compound; symmetry; case; functional; remark; result; measured
YInN2; P3m1; on the lattice of ScInN2; RPBE; -; calculated band gap 1.00 eV; -
R-Nb2O5; -; -; PET-OMAD-S (machine-learned potential); -; volume 13.9 Å³ per atom; volume 14.64 Å³/atom (diffraction)
Hf1 O8 Ti2 Zr1; C2/m; uniaxial [001] strain of -2.25%, laterally clamped; GGA-PBE; -; "energy relative to the unstrained cell 5.264 meV/atom; uniaxial stress, positive in tension -6.074 GPa"; -
Mo3 S7 Ta1 Te1; Cm; -; SevenNet-l3i5 (machine-learned potential); doubtful: it includes the strain energy of another functional's geometry; energy of formation -0.82 eV per atom; -
Nb2 S5; I4/mmm; under 2 GPa pressure; GGA-PBE; -; density of states within about 0.2 eV of the Fermi level 0.424 states/eV per atom; -
Al4N3P; P-6m2; -; PBE+D3(BJ); -; hole mass (harmonic mean over directions) 1.494 m_e; -
C1 Ge1; Pnnm; -; GFN1-xTB (tight binding); without LO-TO splitting; top optical phonon 956 cm⁻¹; -
Ga1 In3 S2 Se2; P3m1; biaxially strained by -1.5% in the (0001) plane; PET-OMAD-S+D3(BJ) (machine-learned potential); -; volume 24.4 Å³ per atom; -
Au1 Mn1; Pm-3m; -; r2SCAN meta-GGA; not the ground state; volume 16.5 Å³ per atom; -
O2 Pb1 Zn1; P4mm; -; r²SCAN+rVV10; -; "density 7.855 g/cm³; mean distance to the nearest neighbour 2.090 Å; lattice constant a 3.954 Å; mean distance from the Pb site to its 4 nearest neighbours 2.339 Å"; -
bulk Janus 3R-MoSSe; -; -; r²SCAN+D3(BJ); -; lowest optical phonon at the zone centre (negative if imaginary) 209.9 cm⁻¹; -
F6 K2 Ni1; Fm-3m; -; GGA-PBE; -; energy of formation -2.22 eV per atom; formation enthalpy -1963 kJ/mol (at 298 K, by solution calorimetry)
NaHgP; P63mc; -; BLYP; -; "elastic constant C44 4.99 GPa; Poisson's ratio (Hill average) 0.296"; -
Ga1 In1 N2; P-4m2; uniaxial strain ε = +1.5% along [001]; SevenNet-l3i5 (machine-learned potential); without LO-TO splitting; top optical phonon 595 cm⁻¹; -
Ti4NiAl11; P4mm; -; GGA-PBE; -; energy of formation -0.39 eV per atom; -
Sn3Se5Te; -; sheet; GGA-PBEsol; doubtful; ionization potential 5.23 eV; -
Mn2Pb5BiO10; I4/mmm; -; PBE+U; -; largest spin moment on one atom 3.700 μB; -
HfTa3Si4; Pmm2; at 7.5 GPa; GGA-PBE; -; "lattice constant a 3.252 Å; lattice constant b 8.044 Å; lattice constant c 4.848 Å; density 10.92 g/cm³; mean distance to the nearest neighbour 2.651 Å; shortest distance from Hf to its first shell of neighbours 2.699 Å"; -
Al5 Ti1; P-3m1; -; PET-MAD-S 1.6 (machine-learned potential); -; volume 16.2 Å³ per atom; -
La1 Ru1 Si1; P4/nmm; biaxially strained by -4.5% in the (001) plane; SevenNet-0 (machine-learned potential); -; volume 21.4 Å³ per atom; unstrained La1 Ru1 Si1 (P4/nmm): volume 20.92 Å³/atom (diffraction)
GaS; -; sheet, +3% biaxial strain in its plane; GGA-PBEsol; -; "mean distance to the nearest neighbour 2.365 Å; height between the outermost atoms 4.498 Å; shortest distance from Ga to its first shell of neighbours 2.365 Å; longest distance from Ga to its first shell of neighbours 2.433 Å"; -
Cr1 P1 S4; -; sheet, -0.5% in-plane biaxial strain; GGA-PBEsol; -; "mean distance to the nearest neighbour 2.105 Å; height between the outermost atoms 3.654 Å; shortest distance from Cr to its first shell of neighbours 2.361 Å; longest distance from Cr to its first shell of neighbours 2.406 Å"; -
Cr2 K3 Na1 O8; P-3m1; uniaxial strain ε = +2% along [0001]; GGA-PBEsol; -; volume 15.9 Å³ per atom; unstrained Cr2 K3 Na1 O8 (P-3m1): volume 15.96 Å³/atom (diffraction)
Li4In3GaSe8; R3m; +0.5% biaxial strain in the (0001) plane; GGA-PBE; -; volume 26.5 Å³ per atom; -
Ge1 O6 Si1 Ti1; P2; uniaxial strain ε = -3% along [010]; HSE06 hybrid DFT; -; calculated smallest direct gap 6.143 eV; -
Cd5ZnSe6; R3; -; GGA-PBE; -; hole mass (harmonic mean over directions) 0.185 m_e; -
Cs1 Lu1 O6 Zr2; Amm2; under 1.5 GPa pressure; B3LYP; -; calculated smallest direct gap 6.018 eV; -
Bi2 Fe1 O6 Ru1; P4/mmm; -; HSE06 hybrid DFT; -; net moment 0.63 μB per atom; -
La1 O6 Sc2 Y1; I-42m; -; rSCAN; -; mean electron mass 0.95 electron masses; -
Ba3 Bi2 Sr1; Immm; biaxially strained by +1.5% in the (010) plane; r²SCAN+rVV10; -; density of states within about 0.2 eV of the Fermi level 0.370 states/eV per atom; -
Ba1 Ge1 H1 Sc1; P-6m2; -; GGA-PBE; -; energy of formation -0.55 eV per atom; -
InGaAl2As3Sb; P21; at 3 GPa; GGA-PBEsol; -; calculated smallest direct gap 0.755 eV; -